Calculated properties

PBEsol run on Sc2GeO4 (R-3m), under an applied pressure of 4.5 GPa finished: calculated band gap = 2.03 eV
ωB97X run on BeCdHgSe3 (P3m1), +1% biaxial strain in the (0001) plane finished: calculated band gap = 5.59 eV
GW (G₀W₀@r²SCAN) run on C14H4S12 (P21) finished: calculated band gap = 3.00 eV
r2SCAN run on SnPt2Sc (Cmcm), keeping the ScPt2Ge lattice finished: calculated band gap = 0.00 eV
M06-SX run on B20 iron monosilicide, under uniaxial strain of -1.5% in the [110] direction (remark: doubtful: the k-points may have missed a band edge, or a crossing of bands) finished: calculated band gap = 2.11 eV; vs measured: unstrained FeSi (P213): band gap = 0.06 eV (electrical transport)
r2SCAN run on Au2IrMg3 (P4/mmm) finished: calculated band gap = 0.00 eV
PBEsol run on MgCdHg2S4 (Pmm2), on the lattice of MgCdHg2Se4 finished: calculated band gap = 0.37 eV
SG4 run on Au2CdGeSe2Te2 (Fmm2) finished: calculated band gap = 0.00 eV
HSEsol+SOC run on NiIr8 (I4/mmm) finished: calculated band gap = 0.00 eV
r2SCAN run on ilmenite-type ZnTiO3 (R-3), -1% uniaxial strain along [0001] finished: calculated band gap = 3.47 eV; vs measured: unstrained ZnTiO3 (R-3): band gap = 3.1 eV
LDA run on Sn2Pb4Se5Te (P3m1) (remark: doubtful: the gap is so narrow that the bands may be crossed or inverted) finished: calculated band gap = 0.04 eV
TM run on 1T-niobium diselenide (P-3m1), strained +4.5% in shear between [0001] and [11-20] finished: calculated band gap = 0.00 eV; vs measured: unstrained NbSe2 (P63/mmc): band gap = 0 eV (a metal, no gap)